GLLB-SC run on Y2SiGeO7 (Cm), -1% uniaxial strain along [010] (remark: doubtful) finished: hole effective mass (harmonic mean over directions) = 3.311 m_e
PBE run on manganese metatitanate-II finished: hole effective mass (harmonic mean over directions) = 4.495 m_e, max. atomic spin moment ms = 4.267 μB; vs observed: ordered moment 3.9 μB (for Mn, at 2 K, by neutron diffraction)
PBE run on cubic potassium tin sulfide K4SnS4 (P-43m, No. 215), under biaxial strain of +0.75% in the (001) plane (remark: doubtful) finished: hole effective mass (harmonic mean over directions) = 6.155 m_e
PBEsol run on monoclinic cadmium manganese telluride CdMnTe2 (Cm, No. 8), +1.5% strain along the [010] axis, no transverse cell relaxation (remark: doubtful) finished: hole effective mass (harmonic mean over directions) = 0.363 m_e
LDA run on orthorhombic rubidium vanadium chromium oxide RbVCrO6 (Imma, No. 74), at 6 GPa finished: hole effective mass (harmonic mean over directions) = 0.833 m_e
LDA run on CdGa2S4 (Fd-3m), on the lattice of CdAl2S4 finished: hole effective mass (harmonic mean over directions) = 0.649 m_e; vs observed: unstrained CdGa2S4 (I-4): hole mass 0.59 m_e (single crystal, 10 K, analysis of measured exciton spectra)
vdW-DF-cx run on monoclinic AgSbCl4 (C2/m, No. 12) (remark: doubtful) finished: hole effective mass (harmonic mean over directions) = 2.086 m_e
PBE run on monoclinic HfGeSiO6 (P2, No. 3) (remark: doubtful) finished: hole effective mass (harmonic mean over directions) = 2.644 m_e
r2SCAN run on tetragonal lanthanum bismuth aluminum oxide LaBiAl2O6 (I-42m, No. 121) (remark: doubtful) finished: hole effective mass (harmonic mean over directions) = 1.260 m_e
PBEsol run on tetragonal strontium hafnium tin oxide Sr2HfSnO6 (I4/m, No. 87) (remark: doubtful) finished: hole effective mass (harmonic mean over directions) = 2.012 m_e
WC run on orthorhombic Pb2ZrTiO6 (lead zirconate titanate 50/50) (Pmm2, No. 25), under biaxial strain of +0.8% in the (001) plane (remark: doubtful) finished: hole effective mass (harmonic mean over directions) = 0.525 m_e
PBE run on GaAlN2 (P3m1), -1.2% biaxial strain in the (0001) plane finished: hole effective mass (harmonic mean over directions) = 0.706 m_e, E_strain = 4.524 meV atom⁻¹, mean biaxial stress (tension positive) = -5.363 GPa